First-principles data

LaZnCu$_4$ in F$\bar{4}$3m was studied in HSE06, where its mean density of states in a window of roughly ±0.2 eV centred on E$_F$ equals 0.389 states/eV per atom, its G$_H$ equals 31.46 GPa, its aggregate Young's modulus Y (VRH) equals 84.15 GPa, its elastic stiffness constant C$_{11}$ equals 118.4 GPa, its elastic stiffness constant C$_{12}$ equals 70.11 GPa and its elastic stiffness constant C$_{44}$ equals 37.56 GPa.
Experimentally, PbFeO3 (charge-ordered orthorhombic perovskite superstructure, Cmcm) has an ordered moment of 3.8 μB (for Fe, 2 K, neutron powder diffraction). Within PBEsol+SOC, PbFeO$_3$ in Pm$\bar{3}$m is found to have a mean density of states in a window of roughly ±0.2 eV centred on E$_F$ of 0.296 states/eV per atom, a highest spin moment of any atom of 2.828 μ_B and a magnitude of the largest atomic orbital magnetic moment of 0.030 μ_B.
Within PBEsol+SOC, Mn$_2$FeAl$_3$ in P4/mmm ([001], [110] shear strain component = +2.25%) is found to have a mean density of states in a window of roughly ±0.2 eV centred on E$_F$ of 0.756 states/eV per atom, a highest spin moment of any atom of 2.030 μ_B and a magnitude of the largest atomic orbital magnetic moment of 0.031 μ_B.
CuIn in P6$_3$/mmc was studied in LDA, where its mean density of states in a window of roughly ±0.2 eV centred on E$_F$ equals 0.429 states/eV per atom and its mean Fermi velocity ⟨v$_F$⟩ equals 10.25 10⁵ m/s.
Within HISS, Ta$_2$TiWSi$_4$ in Pmm2 is found to have a mean density of states in a window of roughly ±0.2 eV centred on E$_F$ of 0.293 states/eV per atom.
IrPtCu2Al4 in Cmm2 was studied in WC, where its mean density of states in a window of roughly ±0.2 eV centred on E$_F$ equals 0.272 states/eV per atom.
Within r2SCAN, Ag2CuAsTe4 in I-4 is found to have a mean density of states in a window of roughly ±0.2 eV centred on E$_F$ of 0.219 states/eV per atom.
HfWGe2Si2 in P4mm was studied in r2SCAN, where its mean density of states in a window of roughly ±0.2 eV centred on E$_F$ equals 0.262 states/eV per atom, its intraband plasma frequency ω$_p$ (isotropic average) equals 4.964 eV, its basal-plane Drude plasma energy ħω_p equals 5.535 eV, its c-axis Drude plasma frequency equals 3.556 eV, its product of resistivity and electron mean free path, averaged over directions equals 15.82 10⁻¹⁶ Ω m² and its (ρλ)_ab equals 12.87 10⁻¹⁶ Ω m².
Within r2SCAN, Ti$_2$Pt$_2$NiCuAl$_2$ in P$\bar{4}$m2 (ε_[001] = -2%, uniaxial) is found to have a mean density of states in a window of roughly ±0.2 eV centred on E$_F$ of 0.594 states/eV per atom, an E(ε) − E(0) of 0.767 meV atom⁻¹ and a stress along the uniaxial loading direction (positive for tension) of -0.873 GPa.
ZnLaNi$_2$As$_2$ in P$\bar{3}$m1 was studied in r2SCAN, where its mean density of states in a window of roughly ±0.2 eV centred on E$_F$ equals 0.607 states/eV per atom, its intraband plasma frequency ω$_p$ (isotropic average) equals 3.338 eV, its basal-plane Drude plasma energy ħω_p equals 3.458 eV, its c-axis Drude plasma frequency equals 3.085 eV, its product of resistivity and electron mean free path, averaged over directions equals 15.97 10⁻¹⁶ Ω m² and its (ρλ)_ab equals 15.58 10⁻¹⁶ Ω m².
Within HSE06, In$_2$AlAs$_3$ in Cm (in the In$_2$AlSb$_3$ lattice) is found to have a mean density of states in a window of roughly ±0.2 eV centred on E$_F$ of 0.247 states/eV per atom.
PtRh in P-6m2 was studied in HSE06, where its mean density of states in a window of roughly ±0.2 eV centred on E$_F$ equals 1.281 states/eV per atom and its mean Fermi velocity ⟨v$_F$⟩ equals 4.498 10⁵ m/s.
Within vdW-DF3-opt2, MgTi$_2$Ir$_3$ in P4/mmm is found to have a mean density of states in a window of roughly ±0.2 eV centred on E$_F$ of 0.596 states/eV per atom.
Within r2SCAN, CaLaPdZn in F$\bar{4}$3m is found to have a mean density of states in a window of roughly ±0.2 eV centred on E$_F$ of 0.687 states/eV per atom, a mean Fermi velocity ⟨v$_F$⟩ of 4.891 10⁵ m/s, an intraband plasma frequency ω$_p$ (isotropic average) of 4.611 eV and a product of resistivity and electron mean free path, averaged over directions of 12.68 10⁻¹⁶ Ω m².
Within PBEsol, L12 TiIr$_3$ in Pm$\bar{3}$m (-1% (111) biaxial strain) is found to have a mean density of states in a window of roughly ±0.2 eV centred on E$_F$ of 0.649 states/eV per atom, a mean Fermi velocity ⟨v$_F$⟩ of 5.019 10⁵ m/s, an E(ε) − E(0) of 6.825 meV atom⁻¹ and an average in-plane stress (tensile positive) of -7.997 GPa.
Ca$_2$BiSb$_2$ in Immm was studied in WC, where its mean density of states in a window of roughly ±0.2 eV centred on E$_F$ equals 0.425 states/eV per atom.
Measurements on unstrained FeGe2 (tetragonal Al2Cu type, I4/mcm) find an ordered moment of 1.2 μB (for Fe). CuAl2-type iron digermanide ((110)-plane biaxial strain: +2.4%, cell clamped out of plane) was studied in PBEsol, where its mean density of states in a window of roughly ±0.2 eV centred on E$_F$ equals 0.524 states/eV per atom, its spin polarisation of the electronic states near the Fermi level equals -19.25 %, its highest spin moment of any atom equals 1.294 μ_B, its E(ε) − E(0) equals 16.89 meV atom⁻¹ and its average in-plane stress (tensile positive) equals 7.606 GPa.
Within PBEsol, ZrTiN2 in P-6m2 is found to have a mean density of states in a window of roughly ±0.2 eV centred on E$_F$ of 0.274 states/eV per atom, a mean Fermi velocity ⟨v$_F$⟩ of 4.286 10⁵ m/s, an intraband plasma frequency ω$_p$ (isotropic average) of 4.445 eV, a basal-plane Drude plasma energy ħω_p of 3.485 eV, a c-axis Drude plasma frequency of 5.915 eV and a product of resistivity and electron mean free path, averaged over directions of 14.12 10⁻¹⁶ Ω m².
Within vdW-DF2, BaAgAuGa$_2$ in Imm2 is found to have a mean density of states in a window of roughly ±0.2 eV centred on E$_F$ of 0.472 states/eV per atom.
δ-Al$_3$Ni$_2$ in P$\bar{3}$m1 (-3% uniaxial deformation along [11$\bar{2}$0], cell otherwise fixed) was studied in r2SCAN, where its mean density of states in a window of roughly ±0.2 eV centred on E$_F$ equals 0.231 states/eV per atom, its E(ε) − E(0) equals 10.76 meV atom⁻¹ and its stress along the uniaxial loading direction (positive for tension) equals -8.744 GPa.
Within r2SCAN+rVV10, Sc$_6$Al$_2$CN in Fm$\bar{3}$m (+2.4% uniaxial deformation along [111], cell otherwise fixed) is found to have a mean density of states in a window of roughly ±0.2 eV centred on E$_F$ of 0.323 states/eV per atom, an E(ε) − E(0) of 6.962 meV atom⁻¹ and a stress along the uniaxial loading direction (positive for tension) of 5.298 GPa.
Si3CSn2 in Imm2 (-1.5% biaxial strain in the (100) plane) was studied in PBEsol, where its mean density of states in a window of roughly ±0.2 eV centred on E$_F$ equals 0.155 states/eV per atom, its E(ε) − E(0) equals 3.722 meV atom⁻¹ and its average in-plane stress (tensile positive) equals -2.132 GPa.
Within PBEsol, Ba4AuZn in P4/mmm (on the lattice of Ba4CuZn) is found to have a mean density of states in a window of roughly ±0.2 eV centred on E$_F$ of 1.069 states/eV per atom.
PtPdSe$_4$ in C2/m was studied in mTASK, where its mean density of states in a window of roughly ±0.2 eV centred on E$_F$ equals 0.260 states/eV per atom.